compound  symmetry  method  cell volume per atom [Å³ per atom]  observed
alpha-UO3  P-3m1, No. 164  r²SCAN+rVV10  12.7  UO3 (Pm-3m): volume 17.82 Å³/atom (diffraction)